Calculated properties

Ag16Mg8RuSi7Se32 [P-42m] | HSEsol | theoretical E_gap: 1.20 eV
Mg20BeSe20S [P1] | HSEsol | theoretical E_gap: 3.60 eV
kesterite-type Cu2ZnSiTe4 | r²SCAN+rVV10 | density ρ: 5.79 g/cm³ | E_hull (compound itself excluded from the hull): 8 meV atom⁻¹ | cohesive energy per atom: 3.29 eV atom⁻¹; vs observed: Cu2ZnSiTe4 (tetragonal): density = 5.795 g/cm³ (from X-ray cell)
Dy4IrAl [F-43m] | r²SCAN | modulus of elasticity in shear: 33 GPa | Young modulus: 87 GPa
Ca36RhN11Te18 [P321] | HSEsol | theoretical E_gap: 2.16 eV
(11-2)-oriented Co3AlSi5 surface [C2/c] | the study of adsorption in HSE06 (starting from r²SCAN's structures) | E_ads(H) from HSE06: -0.79 eV
ScMoB4 [Pbam] | r²SCAN | E_form: -0.66 eV atom⁻¹
Ti2TaNb2O7(PO4)3 [P1] | r²SCAN | self-trapping energy of the electron polaron: 0.30 eV | energy of the self-trapped electron level below the conduction band edge: 0.81 eV
La2Co [Pnma] | r²SCAN | magnetic moment: 0.00 μB/atom
Na15CuSi16O16N16 [P1] | r²SCAN | magnetic moment: 0.00 μB/atom
ZnInO(BO3) [Pnma] | r²SCAN+rVV10 | modulus of elasticity in shear: 59 GPa | Young modulus: 156 GPa
CaMgMo6S8 [P1] | r²SCAN+rVV10 | density ρ: 5.02 g/cm³ | E_hull (compound itself excluded from the hull): 3 meV atom⁻¹ | cohesive energy per atom: 5.13 eV atom⁻¹
RhPtSiAs [Pmn21] | r²SCAN | E_form: -0.58 eV atom⁻¹
CuAu6Al2 [P-62m] | r²SCAN | cell volume per atom: 16.2 A^3/atom
WFe2Be [Fm-3m] | r²SCAN (remark: the magnetic order is undecided) | magnetic moment: 0.00 μB/atom
PaGe2 [Cmcm] | r²SCAN | E_form: -0.45 eV atom⁻¹
Cu3Mn3O8 [P4_32_12] | r²SCAN | cell volume per atom: 10.0 A^3/atom
Sr2MnTaO6 [I4/m] | r²SCAN | E_form: -3.04 eV atom⁻¹
Tl13Sb5O2 [P2/c] | r²SCAN+rVV10 | magnetic moment: 0.00 μB/atom
IrPt6CuSi4 [P-42m] | r²SCAN | cell volume per atom: 15.1 A^3/atom
Mo2ZnN [P63/mmc], (10-10) surface | PBEsol | vacuum work function: 4.47 eV
Ti2PtBN [R-3m] | r²SCAN | density ρ: 9.43 g/cm³ | cohesive energy per atom: 6.49 eV atom⁻¹ | DOS at the Fermi level: 0.48 per eV per atom
MgCu2Si2 [I4/mmm], (213) surface | PBEsol | vacuum work function: 4.39 eV
(11-20)-oriented Ga2TeSe surface [P6_3mc] | r²SCAN+rVV10 | surface formation energy: 0.69 J/m²
(110)-oriented Zn2Mn3O8 surface [P4_332] | r²SCAN+U (remark: may be polar) | surface formation energy: 1.40 J/m²
(11-20)-oriented NdCuO3 surface [R-3c] | r²SCAN+U | surface formation energy: 1.31 J/m²
(211)-oriented NaBa4B3N6 surface [Im-3m] | r²SCAN | ionization energy: 3.15 eV
La2Cu2Ti3O10 [Cmce] | HSE06 | magnetic moment: 0.00 μB/atom
actinium (Ac) [Fm-3m], (100) slab | r²SCAN | vacuum work function: 2.58 eV
Gd3Al4SiO11N [F222], site: Gd5 | PBEsol ΔSCF, scaled to measurement | Ce³⁺ 4f→5d_1 excitation energy: 2.28 eV | 5d-to-4f radiative transition energy of trivalent cerium: 1.93 eV
Y3PdSn3 [C2/m] | r²SCAN | density ρ: 6.84 g/cm³ | E_hull (compound itself excluded from the hull): 11 meV atom⁻¹ | cohesive energy per atom: 4.65 eV atom⁻¹ | DOS at the Fermi level: 0.45 per eV per atom
NiCrO4 [Cmcm], (011) surface | r²SCAN+U | surface formation energy: 0.60 J/m²